{"formula": "Mn2CoPd", "sg": "P4/mmm, tetragonal", "xc": "PET-OMat-S (machine-learned potential)", "atomic volume [Å³ per atom]": 13.6}
{"formula": "In7GaAs4Bi4", "sg": "Pm, monoclinic", "xc": "r2SCAN", "atomic volume [Å³ per atom]": 32.5}
{"formula": "Ti2IrAl5", "sg": "C2/m", "xc": "PBEsol", "atomic volume [Å³ per atom]": 15.2}
{"formula": "SrAlB2O6", "sg": "R-3", "xc": "PBEsol", "atomic volume [Å³ per atom]": 10.8}
{"formula": "ReTe2", "sg": "P-3m1, trigonal", "xc": "rev-vdW-DF2", "atomic volume [Å³ per atom]": 25.3}
{"formula": "Mg2HgZnS4", "sg": "R3m", "case": "R3m order with 20% unlike pairs", "xc": "r2SCAN", "atomic volume [Å³ per atom]": 22.6}
{"formula": "Mn4Pt2CuAg", "sg": "C222", "xc": "PBEsol", "atomic volume [Å³ per atom]": 13.6}
{"formula": "CoNiSi2", "sg": "P2_1, monoclinic", "case": "biaxial ε∥ = +1.2%, (010) plane", "xc": "r2SCAN", "atomic volume [Å³ per atom]": 10.9}
{"formula": "BaCu2GaS4", "sg": "I-42m, tetragonal", "xc": "SevenNet-0 (machine-learned potential)", "atomic volume [Å³ per atom]": 21.8}
{"formula": "Mo3NbCN3", "sg": "Amm2, orthorhombic", "xc": "TM", "atomic volume [Å³ per atom]": 10.3}
{"formula": "Fe3PtNi4", "sg": "C2/m, monoclinic", "xc": "PET-OMat-S (machine-learned potential)", "atomic volume [Å³ per atom]": 11.8}
{"formula": "Na2MgGeS4", "sg": "I-42m", "xc": "PBEsol", "atomic volume [Å³ per atom]": 20.1}
{"formula": "Nb6Re", "sg": "R-3, rhombohedral", "xc": "r2SCAN", "atomic volume [Å³ per atom]": 17.4}
{"formula": "NbCr6Mo", "sg": "P4/mmm, tetragonal", "xc": "r2SCAN", "atomic volume [Å³ per atom]": 12.6}
{"formula": "ZrPo", "sg": "P6_3/mmc, hexagonal", "xc": "N12", "atomic volume [Å³ per atom]": 25.4, "experimental value": "volume = 24.30 Å³/atom (diffraction)"}
{"formula": "BeCu2PbTe4", "sg": "Ama2, orthorhombic", "xc": "SevenNet-0 (machine-learned potential)", "atomic volume [Å³ per atom]": 28.8}
{"formula": "wolframite InTaO4", "sg": "P2/c, monoclinic", "case": "biaxial ε∥ = +2%, (010) plane", "xc": "mBEEF", "atomic volume [Å³ per atom]": 12.4, "experimental value": "unstrained InTaO4 (P2/c): volume = 11.98 Å³/atom (diffraction)"}
{"formula": "Cd3Al2Se6", "sg": "R3, rhombohedral", "xc": "MACE-MPA-0 (machine-learned potential)", "atomic volume [Å³ per atom]": 28.8}
{"formula": "CaZr4N5", "sg": "I4/m, tetragonal", "xc": "r2SCAN+rVV10", "atomic volume [Å³ per atom]": 12.3}
{"formula": "Si3C2Sn", "sg": "P3m1, trigonal", "case": "at 4 GPa", "xc": "r2SCAN+SOC", "atomic volume [Å³ per atom]": 14.8}
{"formula": "CdPtPd2", "sg": "P4/mmm, tetragonal", "xc": "HSE06", "atomic volume [Å³ per atom]": 15.9}
{"formula": "LaPb2TaO6", "sg": "I4/m, tetragonal", "case": "at 6 GPa", "xc": "PBEsol", "atomic volume [Å³ per atom]": 14.6}
{"formula": "Fe2Co2Al3Si", "sg": "P4mm, tetragonal", "xc": "PET-OMat-S (machine-learned potential)", "atomic volume [Å³ per atom]": 11.4}
{"formula": "Sc3TiC2", "sg": "P63/mmc", "case": "at 6 GPa", "xc": "r2SCAN", "atomic volume [Å³ per atom]": 16.0}